CdI2-type HfSe2; HSE06+D3; frequency of the most intense Raman mode above 50 cm⁻¹ calculated with HSE06: 212 cm-1; HSE06 differential Raman cross section per unit volume of the most intense peak above 50 cm⁻¹: 5577.3 10⁻⁹ per cm and steradian; total Raman scattering efficiency above 50 cm⁻¹ (HSE06, LO modes excluded): 6426.1 10⁻⁹ per cm and steradian; integrated intensity of the strongest Raman mode normalized to the total spectral area, calculated with HSE06: 87 %; highest Γ-point phonon frequency without LO–TO splitting (HSE06): 233 cm-1
C4N4PtRb2 (Imma, no. 74); HSE (remark: relaxed again to an a axis 8% longer than its try's, with a line 68% as strong at 2267 cm⁻¹); frequency of the most intense Raman mode above 50 cm⁻¹ calculated with HSE06: 61 cm-1
Se2Si (Fdd2, no. 43); HSE (remark: relaxed again to a c axis 20% longer than its try's); frequency of the most intense Raman mode above 50 cm⁻¹ calculated with HSE06: 217 cm-1; HSE06 differential Raman cross section per unit volume of the most intense peak above 50 cm⁻¹: 835.5 10⁻⁹ per cm and steradian; total Raman scattering efficiency above 50 cm⁻¹ (HSE06, LO modes excluded): 1642.3 10⁻⁹ per cm and steradian; integrated intensity of the strongest Raman mode normalized to the total spectral area, calculated with HSE06: 51 %; highest Γ-point phonon frequency without LO–TO splitting (HSE06): 502 cm-1; vs experiment: Se2Si (bulk chain structure of edge-sharing tetrahedra, Ibam): highest zone-centre phonon 515 cm⁻¹ (Raman)
Ga2SiTe (I-42d, no. 122); HSE; frequency of the most intense Raman mode above 50 cm⁻¹ calculated with HSE06: 336 cm-1; HSE06 differential Raman cross section per unit volume of the most intense peak above 50 cm⁻¹: 1992.6 10⁻⁹ per cm and steradian; total Raman scattering efficiency above 50 cm⁻¹ (HSE06, LO modes excluded): 5144.8 10⁻⁹ per cm and steradian; integrated intensity of the strongest Raman mode normalized to the total spectral area, calculated with HSE06: 39 %; highest Γ-point phonon frequency without LO–TO splitting (HSE06): 410 cm-1